Calculated properties

Q: What does DD-RSH-CAM give for Ag1 Na2 Nb1 O4 (I$\bar{4}$2m)?
A: The calculated E$_{g}$ is 5.38 eV.

Q: What does hybrid DFT (HSE06) give for Ga1 In1 S2 (P2$_{1}$/m) (+2.4% biaxial strain in the (010) plane)?
A: The calculated E$_{g}$ is 1.62 eV.

Task: estimate the r²SCAN+rVV10 result for Co10 Nb1 Ti1 (C2/m) (remark: doubtful).
Answer: calculated E$_{g}$ 0.00 eV

Task: estimate the DFT-LDA result for AgCd2GaSe4 (Pmn21) (on the lattice of AgCd2GaS4).
Answer: calculated E$_{g}$ 0.74 eV
When unstrained AgCd2GaSe4 (Pmn21) is measured, the band gap is 1.7 eV (293 K, optical absorption edge).

Q: What does HISS give for La2Fe2AlSiC (Cm)?
A: The calculated E$_{g}$ is 0.00 eV.

Q: What does AM05 give for N4 Nb1 Zr3 (Pmm2)?
A: The calculated E$_{g}$ is 0.00 eV.

Task: estimate the r²SCAN+SOC result for Cu2 Ga2 S1 Te3 (C2) (+1.8% shear strain between [100] and [010]).
Answer: calculated E$_{g}$ 0.66 eV

Task: estimate the hybrid DFT (HSE06) result for Ni2 Sn1 (P4/nmm).
Answer: calculated E$_{g}$ 0.00 eV

Q: What does DFT-LDA give for MgNiAgIn (F-43m)?
A: The calculated E$_{g}$ is 0.00 eV.

Task: estimate the hybrid DFT (HSE06) result for Pd2AgSn2 (P3m1).
Answer: calculated E$_{g}$ 0.00 eV

Q: What does hybrid DFT (HSE06) give for MoCo3 (Pm-3m) (remark: doubtful)?
A: The calculated E$_{g}$ is 0.00 eV.

Task: estimate the PBEsol+D3(BJ) result for Ga1 Li2 Te4 Tl1 (I$\bar{4}$) (+2% uniaxial strain along [001], other dimensions held).
Answer: calculated E$_{g}$ 1.02 eV

Task: estimate the hybrid DFT (HSE06) result for Bi2 In1 O1 Sc1 (P4/mmm).
Answer: calculated E$_{g}$ 0.00 eV

Task: estimate the HSE12s result for spinel Ni$_{2}$GeO$_{4}$ (at 12 GPa).
Answer: calculated E$_{g}$ 4.82 eV

Q: What does hybrid DFT (HSE06) give for Mg4 Ni1 Rh1 (Cmmm) (-2% biaxial strain in the (010) plane)?
A: The calculated E$_{g}$ is 0.00 eV.

Q: What does hybrid DFT (HSE06) give for Al2 In2 N3 P1 (Cm)?
A: The calculated E$_{g}$ is 0.58 eV.

Task: estimate the GW (G0W0@r²SCAN) result for Ag1 P2 (P2$_{1}$/c) (+2% biaxial strain in the (100) plane, other dimensions held).
Answer: calculated E$_{g}$ 1.12 eV

Q: What does r²SCANh+SOC give for Cd4 Hg2 S1 Se4 Te1 (Cm)?
A: The calculated E$_{g}$ is 0.65 eV.

Q: What does M08-HX give for InAl3As4 (I-42m)?
A: The calculated E$_{g}$ is 3.96 eV.

Q: What does hybrid DFT (HSE06) give for Ga3 Lu1 Zn1 (I4mm)?
A: The calculated E$_{g}$ is 0.00 eV.

Task: estimate the rVV10 result for O2 Te1 (Pmc2$_{1}$).
Answer: calculated E$_{g}$ 2.94 eV
Measurements on O2 Te1 (amorphous) find an optical gap of 3.79 eV (UV optical absorption).

Q: What does rMGGAC give for Bi1 I1 O2 Pb1 (I4mm)?
A: The calculated E$_{g}$ is 2.38 eV.
Measurements on Bi1 I1 O2 Pb1 (I4/mmm) find an optical gap of 1.92 eV (powder, diffuse reflectance).

Q: What does hybrid DFT (HSE06) give for Rb2H2S (C2/c) (on the lattice of K2H2S)?
A: The calculated E$_{g}$ is 4.45 eV.

Task: estimate the DFT-LDA result for N4 Ru1 Ti1 W2 (P$\bar{3}$m1).
Answer: calculated E$_{g}$ 0.00 eV